1. Ba3GeO5 (space group #215), Ca on the Ba site, 1-in-12 replacement: r2SCAN+D3(BJ) calculated largest energy gap near the Fermi level 2.780 eV, calculated HOMO-LUMO gap 2.780 eV
2. ScSb5Se3Te6 (space group P1), neutral Te vacancy (site 1 of 6), 30-atom cell: LDA calculated largest energy gap near the Fermi level 0.561 eV, calculated HOMO-LUMO gap 0.561 eV
3. TlCdZrF7 (space group #63), Cu on the Cd site, 1-in-4 replacement: RS-DDH calculated largest energy gap near the Fermi level 6.205 eV, calculated HOMO-LUMO gap 6.205 eV, total spin magnetic moment of the cell 1 Bohr magnetons, largest atomic spin magnetic moment 0.888 Bohr magnetons
4. Sn3PtS8 (space group #166): r2SCAN+rVV10 calculated largest energy gap near the Fermi level 1.117 eV, calculated HOMO-LUMO gap 1.117 eV
5. AlB6N7 (space group #5): HSE06 calculated largest energy gap near the Fermi level 5.311 eV, calculated HOMO-LUMO gap 5.311 eV
6. Rb2LiAlF6 (space group P-3m1), In substituting for Al, 1 in 6: sX-LDA calculated largest energy gap near the Fermi level 8.653 eV, calculated HOMO-LUMO gap 8.653 eV
7. CdIn2GeAs4 (space group #121), Sn on the Ge site, 1-in-4 replacement: HSE06 calculated largest energy gap near the Fermi level 0.349 eV, calculated HOMO-LUMO gap 0.349 eV
8. CsCuZnSe2 (space group #67), neutral antisite Se on the Cu sublattice, periodic cell with 30 atoms: HSE06 (remark: doubtful: a hybrid seldom loses a moment, so this one has probably kept a false state from its start) calculated largest energy gap near the Fermi level 2.470 eV, calculated HOMO-LUMO gap 0.000 eV, total spin magnetic moment of the cell 0.000 Bohr magnetons, largest atomic spin magnetic moment 0.000 Bohr magnetons
9. FeSeO3F (space group #14), neutral vacant Se site, periodic cell with 48 atoms: SOGGA11-X (remark: not the ground state; doubtful) calculated largest energy gap near the Fermi level 2.831 eV
10. BaCO3 (space group #40): M06-SX calculated largest energy gap near the Fermi level 6.453 eV, calculated HOMO-LUMO gap 6.453 eV
11. AgAlSiS4 (space group #82), Zn on the Al site, 1-in-5 replacement: HSE06 calculated largest energy gap near the Fermi level 3.841 eV, calculated HOMO-LUMO gap 0.000 eV, total spin magnetic moment of the cell 0.996 Bohr magnetons, largest atomic spin magnetic moment 0.054 Bohr magnetons
12. Na2CS3 (space group #15): HISS calculated largest energy gap near the Fermi level 2.675 eV, calculated HOMO-LUMO gap 2.675 eV
13. BaCu2O2 (space group #141): HSE06 calculated largest energy gap near the Fermi level 2.578 eV, calculated HOMO-LUMO gap 2.578 eV
14. MoO3-II (space group #11), Bi on the Mo site, 1-in-8 replacement: LDA (remark: doubtful) calculated largest energy gap near the Fermi level 1.343 eV; vs lab value: undoped MoO3 (Pnma): band gap = 2.9 eV (direct)
15. scheelite-type YVO4, Sn on the Y site, 1-in-4 replacement: r2SCAN calculated largest energy gap near the Fermi level 2.295 eV, calculated HOMO-LUMO gap 0.000 eV; vs lab value: undoped YVO4 (zircon, I41/amd): band gap = 3.8 eV (single crystal, optical absorption and reflectance)
16. ZnAl2O4 spinel, Se on the Al site, 1-in-16 replacement: PBEsol calculated largest energy gap near the Fermi level 2.804 eV, calculated HOMO-LUMO gap 0.000 eV
17. SnGeSi2O8 (space group #10), Sb on the Sn site, 1-in-4 replacement: mBEEF calculated largest energy gap near the Fermi level 2.420 eV, calculated HOMO-LUMO gap 0.000 eV
18. Li2MnTeO6 (space group #5), neutral Li self-interstitial, periodic cell with 30 atoms: r2SCAN calculated largest energy gap near the Fermi level 1.790 eV, calculated HOMO-LUMO gap 0.490 eV
19. YScIn2N4 (space group #11), neutral Y self-interstitial, periodic cell with 32 atoms: HSE06 calculated largest energy gap near the Fermi level 1.228 eV, calculated HOMO-LUMO gap 0.000 eV
20. K4AuCl3 (space group #221), Se on the Cl site, 1-in-12 replacement: PBEsol calculated largest energy gap near the Fermi level 3.178 eV, calculated HOMO-LUMO gap 0.000 eV
21. Ga5AlAs2Sb4 (space group #6): HSE06 calculated largest energy gap near the Fermi level 0.606 eV, calculated HOMO-LUMO gap 0.606 eV
22. BaSr2Mn2Si4O14 (space group #5), neutral vacant Mn site (10-fold site), periodic cell with 46 atoms: DSH calculated largest energy gap near the Fermi level 4.062 eV, calculated HOMO-LUMO gap 4.062 eV, total spin magnetic moment of the cell 9 Bohr magnetons, largest atomic spin magnetic moment 3.040 Bohr magnetons
23. NaBaIrH6 (space group #216), Ni on the Ir site, 1-in-4 replacement: r2SCAN calculated largest energy gap near the Fermi level 2.489 eV, calculated HOMO-LUMO gap 0.000 eV
24. ferroelectric orthorhombic HfO2, Y on the Hf site, 6.25% Y doping: HSE06 calculated largest energy gap near the Fermi level 5.552 eV, calculated HOMO-LUMO gap 0.113 eV, total spin magnetic moment of the cell 1 Bohr magnetons, largest atomic spin magnetic moment 0.281 Bohr magnetons; vs lab value: HfO2 (phase not stated): band gap = 6.0 eV (gate dielectric)
25. LiFeC2O6 (space group R-3), S substituting for O, 1 in 24: B1WC (remark: not the ground state) calculated largest energy gap near the Fermi level 1.878 eV, calculated HOMO-LUMO gap 1.878 eV, total spin magnetic moment of the cell 16 Bohr magnetons, largest atomic spin magnetic moment 4.189 Bohr magnetons
26. MgZn3S3Te (space group #156), neutral antisite Te on the S sublattice (site 3 of 6), periodic cell with 48 atoms: HSE06 calculated largest energy gap near the Fermi level 1.499 eV, calculated HOMO-LUMO gap 1.499 eV
27. Rb2KCoH6 (space group #225), neutral H self-interstitial, periodic cell with 40 atoms: r2SCAN+rVV10 calculated largest energy gap near the Fermi level 2.021 eV, calculated HOMO-LUMO gap 0.000 eV
28. M-YTaO4, Mo on the Y site, 1-in-8 replacement: PBEsol (remark: doubtful) calculated largest energy gap near the Fermi level 2.370 eV; vs lab value: undoped YTaO4 (C2/c): band gap = 5.0 eV (transmittance)
29. chalcopyrite CdSiAs2: HSE06 calculated largest energy gap near the Fermi level 1.443 eV, calculated HOMO-LUMO gap 1.443 eV; vs lab value: band gap = 1.55 eV (chalcopyrite, 298 K, direct)
30. Rb2TiBrI5 (space group I4mm): LAK calculated largest energy gap near the Fermi level 1.182 eV, calculated HOMO-LUMO gap 1.182 eV
31. Sc4InGaON5 (space group #8), dopants on mutually distant sites: mBEEF calculated largest energy gap near the Fermi level 1.507 eV, calculated HOMO-LUMO gap 0.000 eV
32. hexagonal InGaO3, Re on the In site, 1-in-8 replacement: PBEsol (remark: doubtful: the moment doesn't fit the electron count, so bands are partly filled on this k-mesh) calculated largest energy gap near the Fermi level 1.454 eV, calculated HOMO-LUMO gap 0.000 eV; vs lab value: undoped InGaO3 (β-Ga2O3 type, C2/m): band gap = 3.3 eV (approximate)